HSE06 gives SiN₂(001) surface (space group Pa-3) (11.1 Å thick film) a share of 589 nm light that the free film absorbs of 0.000 % and a share of 193 nm light that the free film absorbs of 2.440 %. PBEsol gives As(Si) in Ir₂Ni₄GaSi (space group P-4m2) (1 of 4 replaced) a lattice constant a of 3.750 Å, a lattice constant c of 6.806 Å, a mean distance from the doped site to its 12 nearest neighbours of 2.575 Å and a change in volume per atom of 0.652 %. HISS predicts that Ag₂AlTe₃(010) surface (space group Cc) (6.6 Å thick film) has a density of states within about 0.2 eV of the Fermi level of 0.509 states/eV per atom. SG4 gives SnGe₃STe₂Se (space group P1) a shear modulus (Hill average) of 27.34 GPa, a Young's modulus (Hill average) of 68.95 GPa, a highest zone-centre vibration of the computed cell of 200.2 cm⁻¹, a Poisson's ratio (Hill average) of 0.261, a longitudinal speed of sound in a polycrystal of 3.747 km/s and a transverse speed of sound in a polycrystal of 2.131 km/s. PBEsol predicts that K₂Ni₄Te₃Se (space group Amm2) has an energy of formation of -0.42 eV/atom. vdW-DF2 predicts that Ba₄Na₄SeS₃F₄ (space group I4mm) (remark: doubtful: it includes the strain energy of another functional's geometry) has an energy of mixing from BaNaSeF and BaNaSF in the P4/nmm structure of 2.553 meV/atom. HSE06 predicts that O substituting for S (next to 2 Cu and 2 Ge) in Cu2GeS3 (space group Imm2) (1 in 15) has a density of states within about 0.4 eV of the Fermi level of 0.025 states/eV per atom. LDA gives Hf₅In(10-10) surface (space group P-62m) (4.7 Å thick film) a work function of 3.14 eV. N12-SX gives BaSrPdGa(11-20) surface (space group R3m) (4.4 Å thick film) a work function of 2.43 eV. PBEsol predicts that neutral Vac(I) in Cu₄I₃Cl (space group P-43m) (32 atoms per supercell, pure elements as reference) has a defect formation energy of 2.16 eV. HSE06 predicts that wolframite-type NiWO₄ (remark: not the ground state) has a calculated widest gap near the Fermi level of 3.432 eV, a calculated gap between filled and empty levels of 3.432 eV and a largest spin moment on one atom of 1.747 μB. Experimentally, NiWO4 (P2/c) has an optical gap of 3.0 eV (from a Tauc plot that assumes an indirect gap, at room temperature, by optical absorption, on a platelet of compacted powder) and an ordered moment of 2.25 μB (for Ni, by neutron diffraction, on a single crystal). PBEsol predicts that Mg₂Pd₄Sn₃(110) surface (space group C2/m) (7.8 Å thick film) has a surface energy of 1.03 J/m2. GW (G₀W₀@r²SCAN) gives neutral Se(Te) (site 1 of 3) in MgCd₃SeTe₃ (space group R3m) (periodic cell with 32 atoms) a calculated widest gap near the Fermi level of 1.583 eV and a calculated gap between filled and empty levels of 1.583 eV. mBEEF predicts that neutral Vac(U) in β-UCdO₄ (periodic cell with 24 atoms) (remark: doubtful: the moment doesn't fit the electron count, so bands are partly filled on this k-mesh) has a net spin moment of the cell of 2.472 μB and a largest spin moment on one atom of 0.849 μB. HSE06 predicts that a film with its surfaces parallel to the (110) planes of YInBi₂ (roughly 9 angstroms thick) has a work function of 3.83 eV. r²SCAN gives Hf₄Zr₂GaBi₂ (space group Amm2) a bulk modulus of 113 GPa.